* γ-AlTi, uniaxially strained by +0.75% along [110]: MACE-MPA-0 (machine-learned potential) (remark: without LO-TO splitting) highest phonon wavenumber at q = 0 (without LO–TO splitting) 274 cm⁻¹
* LiMgNiPb (#216): MACE-MPA-0 (machine-learned potential) (remark: without LO-TO splitting) highest phonon wavenumber at q = 0 (without LO–TO splitting) 320 cm⁻¹
* ordered K0.5Na0.5TaO3 (#38), biaxial ε∥ = +1.5%, (001) plane: DFT (PBEsol) (remark: without LO-TO splitting) highest phonon wavenumber at q = 0 (without LO–TO splitting) 813 cm⁻¹
* Ti2CuAl4 (R-3m): SevenNet-0 (machine-learned potential) (remark: doubtful: it relaxed to a cell whose proportions differ from the given one's by over 8%; without LO-TO splitting) highest phonon wavenumber at q = 0 (without LO–TO splitting) 348 cm⁻¹
* Cu3NiPd (#15): MACE-MPA-0 (machine-learned potential) (remark: without LO-TO splitting) highest phonon wavenumber at q = 0 (without LO–TO splitting) 240 cm⁻¹
* NiO4V (#74): CHGNet 0.3.0 (machine-learned potential) (remark: without LO-TO splitting) highest phonon wavenumber at q = 0 (without LO–TO splitting) 701 cm⁻¹
* B2MgNi2 (#139): HSE12s (remark: without LO-TO splitting) highest phonon wavenumber at q = 0 (without LO–TO splitting) 730 cm⁻¹
* As2Ga3P (#119): DFT (PBEsol) (remark: without LO-TO splitting) highest phonon wavenumber at q = 0 (without LO–TO splitting) 348 cm⁻¹
* C2Sc2Ta (#15): PET-MAD-S 1.6 (machine-learned potential) (remark: without LO-TO splitting) highest phonon wavenumber at q = 0 (without LO–TO splitting) 682 cm⁻¹
* Co2NiPt (#123): PET-OMat-S (machine-learned potential) (remark: without LO-TO splitting) highest phonon wavenumber at q = 0 (without LO–TO splitting) 235 cm⁻¹
* CO2-III (Cmce): BEEF-vdW (remark: without LO-TO splitting) highest phonon wavenumber at q = 0 (without LO–TO splitting) 2359 cm⁻¹ [experimental value: CO2 (alpha-CO2 (cubic), Pa-3): highest zone-centre phonon 2344 cm⁻¹ (film, 65 K, infrared transmission spectroscopy)]
* Co4Ga3Zn (#123): PET-OMat-S (machine-learned potential) (remark: without LO-TO splitting) highest phonon wavenumber at q = 0 (without LO–TO splitting) 257 cm⁻¹
* ordered Au2SiTe0.5Se2.5 (#8): DFT (PBEsol) (remark: without LO-TO splitting) highest phonon wavenumber at q = 0 (without LO–TO splitting) 416 cm⁻¹
* CaSe2Zn (#122): DFT (PBEsol) (remark: without LO-TO splitting) highest phonon wavenumber at q = 0 (without LO–TO splitting) 235 cm⁻¹
* ordered Na0.5Li0.5SnCl3 (#146): DFT (PBEsol) (remark: without LO-TO splitting) highest phonon wavenumber at q = 0 (without LO–TO splitting) 251 cm⁻¹
* BeSeTe3Zn3 (#38): DFT (PBEsol) (remark: without LO-TO splitting) highest phonon wavenumber at q = 0 (without LO–TO splitting) 471 cm⁻¹